{"compound": "ZrMoS4", "space_group": "Pm", "system": "+1.5% biaxial strain in the (001) plane", "method": "r²SCAN+D3(BJ)", "volume [Å^3/atom]": 20.2}
{"compound": "TaW₅", "space_group": "#164", "method": "DFT-PBEsol", "resistivity ρ at 300 K [micro-ohm cm]": 4.1}
{"compound": "VAu", "space_group": "P4/mmm", "method": "DFT-PBEsol", "lowest ω_opt(Γ) (< 0 if imaginary) [1/cm]": 160.2}
{"compound": "atokite (Pd₃Sn)", "method": "hybrid DFT (HSE06)", "volume [Å^3/atom]": 16.0, "observed": "volume = 15.71 Å³/atom (diffraction)"}